Computed values

Formula  Space group  Case  experiment  Functional  Remark  Volume per atom [Å³ per atom]
Zr6NiGa2  P-62m  -  -  HSE06  -  19.9
Ba2Mg2P2O  I4/mmm  -  -  HSE06  -  22.4
orthorhombic ordered Ge0.625Si0.375  Amm2  -  -  HSE06  -  21.8
rhombohedral Ge2BiSbSe5  R3m  -  -  LDA  -  24.6
MgHfZrIn  P2/m  -  -  r²SCAN  -  21.5
GaN  R3m  -  GaN (P63mc): volume 11.52 Å³/atom (diffraction)  CAM-B3LYP  -  11.3
rhombohedral S  R-3  at 2 GPa  S (R-3) at ambient pressure: volume 23.56 Å³/atom (183 K, diffraction)  SevenNet-l3i5+D3(BJ) (machine-learned potential)  doubtful: it relaxed to a cell whose proportions differ from the given one's by over 8%  19.7
TiVMoCo  Imm2  -  -  r²SCAN  -  13.5
Cd6ZnS7  R3m  -  -  PBEsol  -  23.9
SrZn2SiAs  I4mm  -  -  HSE12s  -  20.6
monoclinic cadmium metatantalate  C2/m  -  -  r2SCAN+D3(BJ)  -  13.2
LuScCu2O4  P-3m1  -  -  PBEsol  -  13.4
orthorhombic Sb4Se3  Pnma  -  -  LDA  -  28.3
cubic Sr2LuPO6  Fm-3m  initialized in the R-3 phase  -  BEEF-vdW  -  12.1
tetragonal tin carbide  P42/mnm  -  -  rev-vdW-DF2  -  17.1
Hf2ZrTiO8  Cmm2  -  -  r²SCAN  -  12.0
orthorhombic AlB2P2As  Imm2  -  -  HSE06  -  14.9
rhombohedral MoV2C2  R-3m  -  -  PBEsol  -  10.5
ZnTe  F-43m  -1.2% uniaxial strain along [001]  unstrained ZnTe (F-43m): volume 28.22 Å³/atom (diffraction)  bond-order (force field)  -  27.3
trigonal GaB2NSb2  P3m1  -  -  r²SCAN  -  16.3
triclinic BaAg2HfSe3S  P1  -  -  PET-OMat-S+D3(BJ) (machine-learned potential)  -  26.7
tetragonal Hf4TaW3Si4  I-42m  biaxial ε∥ = -1.5%, (001) plane  -  r²SCAN  -  16.6
NaLiMgTe2  I-4m2  -  -  PBEsol  -  28.1
tetragonal Ni2AlGe  P4/mmm  -  -  r²SCAN  -  11.9